Formula, Symmetry, Case, Theory, Remark, Result, lab value
Ga4Se3STe2, Cm, -, PBEsol, -, volume 27.4 Å³ per atom, -
MgY3N, -, "(10-10) film, about 8 Å thick ({211} on the underlying cubic axes), with La for the outermost Y", HSE06, doubtful: this k-mesh is coarse for a metal, work function 2.51 eV, -
HfSnTe4, Cmc21, "Bi_Te center (site 4 of 4), substituted fraction x = 1/24", HSE06+D3(BJ), -, calculated widest gap near the Fermi level 0.262 eV; calculated gap between filled and empty levels 0.000 eV, -
GaAl3P3As, -, "slab cut parallel to the (11-20) plane, ca. 10 Å thick, in the ordered crystal's own setting, outermost As sites occupied by N", PBEsol, -, ionization potential 5.58 eV, -
triclinic CuWO4, P-1, "In substituting for Cu, 1 in 4", r2SCAN, not the ground state, lattice constant a 4.740 Å; lattice constant b 4.929 Å; lattice constant c 5.823 Å; mean distance from the doped site to its 4 nearest neighbours 2.102 Å; change in volume per atom 1.659 %, -
SrYCuSeTe2, Cmcm, "Ni substituting for Cu, 1 in 6", PBEsol, doubtful, net spin moment of the cell 0.226 μB; largest spin moment on one atom 0.140 μB, -
SrMg2CrN4, Pmn21, "S_N center (site 1 of 3), substituted fraction x = 1/16", LDA, -, net spin moment of the cell 1 μB; largest spin moment on one atom 0.559 μB, -
Cs2PbCl6, P-3, "neutral Cs vacancy, 27-atom cell, from the pure elements", PBEsol, -, formation energy 5.65 eV, -
Pb7S5Se2, I4/mmm, "Pb_Se[0] center, 28-atom host supercell, chemical potentials taken from the elemental phases", r²SCAN+rVV10, -, formation energy 2.37 eV, -
MnReAl, I4mm, -, HSE06, -, density of states within about 0.4 eV of the Fermi level 0.457 states/eV per atom, -
Cs2WBr6 (cesium hexabromotungstate(IV)), Fm-3m, "(111) facet, slab thickness = 18.3 Å", optB88-vdW, -, work function 4.18 eV, -
BaMgF4 (barium magnesium tetrafluoride), Cmcm, "Cu_Mg center, substituted fraction x = 1/4", HSE06, -, calculated widest gap near the Fermi level 5.001 eV; calculated gap between filled and empty levels 5.001 eV; net spin moment of the cell 1 μB; largest spin moment on one atom 0.842 μB, undoped BaMgF4 (Cmc21): optical gap 9.5 eV (absorption onset from transmission and excitation spectra)
Ti4VAl2C3, R3m, "N_C center (site 2 of 3), substituted fraction x = 1/12", HISS, -, density of states within about 0.4 eV of the Fermi level 0.271 states/eV per atom, -
CaNiSiGe2, I4mm, -, MACE-MPA-0 (machine-learned potential), -, volume 18.0 Å³ per atom, -
Pd2Cu2Sn, C2/m, -, r2SCAN, -, lattice constant a 8.077 Å; lattice constant b 4.016 Å; lattice constant c 5.798 Å, -
HfZrTi6Mn4, I4/mmm, -, PET-OMat-S (machine-learned potential), -, transverse speed of sound in a polycrystal 2.329 km/s; elastic Debye temperature 313.4 K, -
Zr2TiIr2In3, Amm2, "(010) surface, 19.3 Å film", r²SCAN+SOC, -, calculated band gap 0.00 eV, -
MgGeO3 (magnesium metagermanate), -, "slab cut parallel to the (110) plane, ~8 Å thick, outermost O replaced by Se", r²SCAN-L, doubtful: so small a gap may close between the k-points, calculated band gap 0.02 eV, -
(11-20) Ta2NbVN4 surface, P-6m2, slab thickness = 7.2 Å, r2SCAN, "doubtful: differences from other cells or methods may come from unequal k-meshes, smearings or other settings", largest spin moment on one atom 1.211 μB, -
orthorhombic MnAl6, -, "Cd_Al center (site 1 of 3), substituted fraction x = 1/36", PBEsol, -, density of states within about 0.4 eV of the Fermi level 0.371 states/eV per atom, -
Pb4Sn3S7, Imm2, -, PBEsol, -, calculated gap between filled and empty levels 0.000 eV, -
(11-20) HfZrCN surface, P3m1, slab thickness = 8.0 Å, HSE06, -, calculated band gap 0.00 eV, -
Cd2SnPbPAs3, P1, -, PBEsol, -, formation energy 0.00 eV per atom, -
AuCu3, P63/mmc, "Li_Cu center, substituted fraction x = 1/18", HSE06, -, density of states within about 0.4 eV of the Fermi level 0.250 states/eV per atom, -
Sn4Hg2S3Te3, Pm, -, GW (G0W0 from r²SCAN), -, onset of strong absorption (10 per μm) 1.470 eV; reflectance at 589 nm 51.03 %; refractive index at 589 nm 4.337; extinction coefficient at 589 nm 2.635; refractive index at 193 nm 1.302; extinction coefficient at 193 nm 1.766, -
TlAt (thallium(I) astatide), Fm-3m, "(001) facet, slab thickness = 10.5 Å", LDA, doubtful: it includes the strain energy of another functional's geometry, surface energy 0.14 J/m², -
MgV4AlC2, P-6m2, "neutral Al vacancy, 32-atom cell", HSE06, -, density of states within about 0.4 eV of the Fermi level 0.458 states/eV per atom, -
Cu2GeSe3, P31m, "neutral Se vacancy (next to 2 Cu and 2 Ge), 36-atom cell, from the pure elements", r²SCAN+SOC, doubtful: it includes the strain energy of another functional's geometry, formation energy 0.51 eV, -
SrRhZnIn, R3m, -, optPBE-vdW, -, density of states within about 0.2 eV of the Fermi level 0.674 states/eV per atom; mean Fermi velocity 3.495 10⁵ m/s, -
Mn4ZnN3, P63/mmc, -, PBEsol+DMFT, -, largest lasting moment of a d shell in the paramagnet 2.762 μB; largest instantaneous moment of a d shell 3.130 μB, -
Pd3CuIn2, P4/mmm, "(101) surface, 9.2 Å film", r2SCAN, -, surface energy 1.42 J/m², -
Fe3Co2Ni3, P4mm, -, r2SCAN, -, net magnetic moment 1.77 μB per atom, -